Crystal; Symmetry; Functional; Remark; Highest zone-center phonon frequency [cm⁻¹]; measured
α-Li2O; -; r2SCAN+D3(BJ)-ATM; without LO-TO splitting; 557; highest zone-centre phonon = 520 cm⁻¹ (antifluorite, powder, Raman spectroscopy)
MoVW2; #225; BEEF-vdW; without LO-TO splitting; 286; -
B4AsSb3; #160; MACE-MPA-0 (machine-learned potential); without LO-TO splitting; 482; -
AlMgSr2; #99; GGA-PBEsol; without LO-TO splitting; 203; -